With DFT-PBE, we obtain for orthorhombic Au5CuSn2 [Pmm2] (remark: doubtful: it includes the strain energy of another functional's geometry) a formation energy from the elements of -0.03 eV/atom. With r2SCAN+rVV10, we obtain for Pb2NbZrO6 [Fm-3m] (+1.5% uniaxial strain along [110]) a density of states within about 0.2 eV of the Fermi energy of 0.371 states/eV per atom, a total energy per atom referenced to zero strain of 0.771 meV/atom and a uniaxial stress σ (positive in tension) of 1.319 GPa. Calculations on tetragonal ZrZn2Al [P4/mmm] (keeping the ZrZn2Ga lattice) with DFT-PBEsol yield a density of states within about 0.2 eV of the Fermi energy of 0.319 states/eV per atom, a ⟨vF⟩ of 6.131 10⁵ m/s, a Hill-averaged shear modulus GH of 76.65 GPa, a Young's modulus E in the Hill approximation of 188.5 GPa, an elastic modulus C11 of 200.6 GPa and an elastic modulus C12 of 86.64 GPa. With DFT-PBEsol, we obtain for cubic K2NaGaCl6 [Fm-3m] a ρ of 2.505 g cm⁻³, a ⟨dNN⟩ of 2.632 angstrom and a cell parameter a of 10.06 angstrom. With PET-MAD-S 1.6 (machine-learned potential), we obtain for orthorhombic Zr2SeS [Imm2] a bulk modulus B0 of 122 GPa. As measured, unstrained InP (zinc blende (B3), F-43m) has a highest zone-centre phonon of 306.9 cm⁻¹ (confocal micro-Raman). With DFT-PBE, we obtain for wurtzite InP [P63mc] (+1.6% uniaxial strain along [1-100], other dimensions held) (remark: without LO-TO splitting) a maximum zone-center phonon frequency (no LO-TO splitting) of 310 cm⁻¹. Calculations on triclinic ZnAl2P2I2 [P1] with PET-MAD-S 1.6 (machine-learned potential) yield a Hill-averaged shear modulus GH of 17.10 GPa, a Young's modulus E in the Hill approximation of 41.89 GPa, a highest zone-center phonon frequency of the computed cell of 494.2 cm⁻¹, a total energy minus that of the C2 configuration in which 50% of pairs are unlike of 5.121 meV/atom, a polycrystalline Poisson's ratio ν (Hill average) of 0.225 and a speed of sound (longitudinal, polycrystalline) of 3.585 km/s. Calculations on orthorhombic Ag3Cu3Sn2 [Pmm2] (biaxially strained by +1.5% in the (001) plane) with DFT-PBEsol yield a density of states within about 0.2 eV of the Fermi energy of 0.252 states/eV per atom and an average in-plane stress (σxx + σyy)/2 (tensile > 0) of 1.554 GPa.